When ZrN (R-3m) is calculated with r2SCAN meta-GGA, the bulk modulus is 259 GPa. As measured, ZrN (Fm-3m) has a bulk modulus of 216 GPa (single crystal, from measured single-crystal elastic constants).
When rock-salt WC is calculated with DFT (PBEsol), the bulk modulus is 392 GPa. Experimentally, WC (P-6m2) has a bulk modulus of 421 GPa.
We ran r2SCAN meta-GGA on Nb2BN (Cmcm) and found that its bulk modulus is 299 GPa.
We ran DFT (PBEsol) on ScAl2C2 (P-3m1, #164) and found that its bulk modulus is 167 GPa.
When Sc3SiC3 (P6_3mc, #186) is calculated with r2SCAN meta-GGA, the bulk modulus is 143 GPa.
When Ga4Te5 (R32, #155) is calculated with r2SCAN+rVV10, the bulk modulus is 25 GPa.
We ran r2SCAN+rVV10 on NaGeNbO5 (Cc, #9) and found that its bulk modulus is 86 GPa.
When Cs4Sn2Br3Cl9 (Cm) is calculated with r2SCAN meta-GGA, the bulk modulus is 12 GPa.
When HgCd3Ga4As4S4 (Pm, #6) is calculated with r2SCAN+rVV10, the bulk modulus is 67 GPa.
When Ti2Ta (P6/mmm, #191) is calculated with r2SCAN meta-GGA, the bulk modulus is 137 GPa.
When CaLa3Te4 (Pm-3m) is calculated with r2SCAN+rVV10, the bulk modulus is 56 GPa.
We ran DFT (PBEsol) on AlSi2P (R3m, #160) and found that its bulk modulus is 88 GPa.
We ran r2SCAN+D4 on Ge4Se3S (P-1, #2) and found that its bulk modulus is 26 GPa.
When Zr3CuSi3As3 (P4/nmm, #129) is calculated with r2SCAN meta-GGA, the bulk modulus is 130 GPa.
We ran DFT (PBEsol) on Tb2Al (I4/mcm) and found that its bulk modulus is 55 GPa.
When KMn2HTe2 (P4/mmm, #123) is calculated with r2SCAN+rVV10, the bulk modulus is 32 GPa.
When NaDyS2 (R-3m, #166) is calculated with r2SCAN+rVV10, the bulk modulus is 52 GPa.
When La3Ag (Pm-3m, #221) is calculated with r2SCAN+rVV10, the bulk modulus is 40 GPa.
When Hf2TiSnC2 (P6_3/mmc, #194) is calculated with r2SCAN meta-GGA, the bulk modulus is 166 GPa.
When Ge4S5 (I4/m, #87) is calculated with r2SCAN+rVV10, the bulk modulus is 60 GPa.
We ran r2SCAN+D4 on Pt5AlTe2 (I4/mmm, #139) and found that its bulk modulus is 64 GPa.
When LuCuZnAsP (P3m1, #156) is calculated with r2SCAN meta-GGA, the bulk modulus is 95 GPa.
When Li2BaSiS4 (I-42m) is calculated with r2SCAN meta-GGA, the bulk modulus is 44 GPa.
We ran r2SCAN+U on Cu3ZnO4 (P-43n, #218) and found that its bulk modulus is 180 GPa.
When KAsS2 (Cc, #9) is calculated with r2SCAN+rVV10, the bulk modulus is 17 GPa.
We ran r2SCAN meta-GGA on CdInTe2 (R-3m, #166) and found that its bulk modulus is 51 GPa.
We ran r2SCAN+rVV10 on LiBaN (Pnma) and found that its bulk modulus is 45 GPa.
When HfTi3N5 (C2/m, #12) is calculated with r2SCAN meta-GGA, the bulk modulus is 254 GPa.
When HfGeTe (P4/nmm, #129) is calculated with r2SCAN+rVV10, the bulk modulus is 101 GPa.
When ScHf4Tc3O (P4/mmm, #123) is calculated with r2SCAN meta-GGA, the bulk modulus is 175 GPa.
We ran r2SCAN+U on GdFeO3 (R3c, #161) and found that its bulk modulus is 150 GPa. Experimentally, GdFeO3 (GdFeO3-type perovskite, Pnma) has a bulk modulus of 182 GPa (isothermal, from high-pressure compression).
We ran r2SCAN meta-GGA on Mg2AgB3 (Cmcm, #63) and found that its bulk modulus is 118 GPa.